We ran r²SCAN+D3(BJ)+SOC on ordered Ti3ZnAl0.5In1.5 (I4mm) and found that its enthalpy of formation is -0.28 eV atom⁻¹.
We ran rMS-RPBEl on Al2 In2 Sb5 Tl1 (Imm2) and found that its volume per atom is 33.7 Å^3/atom.
When Al1 Ca1 Cu1 (P-62m) is calculated with DFT-PBEsol, the intrinsic resistivity at 300 K is 15.4 μΩ-cm.
When Pt1 Ta2 (I4/mmm) is calculated with N12, the lowest optical-branch frequency at the BZ center (negative for an imaginary mode) is 101.5 cm-1.
We ran DFT-r2SCAN on Ag1 Rh2 Zn3 (P4/mmm) and found that its volume per atom is 14.0 Å^3/atom.
When CdGaAsSe (R3m) is calculated with DFT-r2SCAN, the electron effective mass is 0.05 m0.
When ordered Mg0.5Zn0.5SnSe1.5Te0.5 (Cm) is calculated with AM05, the enthalpy of formation is -0.53 eV atom⁻¹.
We ran DFT-r2SCAN on ordered ScSi1.5Ge0.5 (R-3m) and found that its theoretical bandgap energy is 0.00 eV.
We ran WC on Al3 As1 P1 Sb1 (C222) (remark: doubtful: it includes the strain energy of another functional's geometry) and found that its enthalpy of formation is -0.36 eV atom⁻¹.
When ordered Mg0.5Zn0.5S0.75Se0.25 (P3m1) is calculated with DFT-HSE06, the volume per atom is 22.2 Å^3/atom.
We ran DFT-PBEsol on Ge1 Pt3 Si2 Ti1 Zr2 (Imm2) ([010]–[001] shear strain: +1.5%) and found that its theoretical bandgap energy is 1.14 eV.
When Ag2 B1 Ga1 S1 Se3 (P1) (biaxially strained by -1% in the (001) plane) is calculated with MACE-MPA-0 (machine-learned potential), the volume per atom is 21.8 Å^3/atom.
We ran DFT-r2SCAN on Au3BiSe4 (C2/m) (on the lattice of Ag3BiSe4) (remark: without LO-TO splitting) and found that its highest Γ-point phonon frequency is 210 cm-1.
We ran DFT-HSE06 on Sb1 Sn1 Te3 (P21/m) and found that its theoretical bandgap energy is 0.00 eV.
Experimentally, LiAuSn (P63/mmc) has a volume of 19.01 Å³/atom (diffraction). When LiAuSn (P63/mmc) is calculated with WC, the volume per atom is 19.3 Å^3/atom.
When Au1 Lu1 Ni4 (F-43m) is calculated with MACE-MPA-0 (machine-learned potential), the volume per atom is 13.8 Å^3/atom.